PET-OMAD-S+D3(BJ) (machine-learned potential) run on C7H6N2 (space group P21, no. 4), pressure: 2 GPa finished: average volume per atom = 8.0 Å³ per atom; vs experiment: C7H6N2 (P21) at ambient pressure: volume 9.55 Å³/atom (110 K, diffraction)
PBEsol run on Al3BN6Sc2 (space group R3, no. 146) finished: average volume per atom = 10.6 Å³ per atom
HSE06 run on CGeSi (space group Ima2, no. 46) finished: average volume per atom = 13.5 Å³ per atom
r2SCAN+D3(BJ) run on PbRuO3 (space group P21/m), at 4 GPa finished: average volume per atom = 12.6 Å³ per atom
r2SCAN+rVV10 run on Hf3S5TaTe3 (space group P3m1, no. 156) finished: average volume per atom = 24.5 Å³ per atom
r2SCAN run on Ba3Ga3O14SbSi2 (space group P321, no. 150) finished: average volume per atom = 14.2 Å³ per atom
r2SCAN+D3(BJ)-ATM run on Cu3Pd4Sn2 (space group C2/m, no. 12) finished: average volume per atom = 14.8 Å³ per atom
r2SCAN run on Mg3Ni4V (space group R-3m, no. 166), uniaxially strained by -2.4% along [11-20] finished: average volume per atom = 13.0 Å³ per atom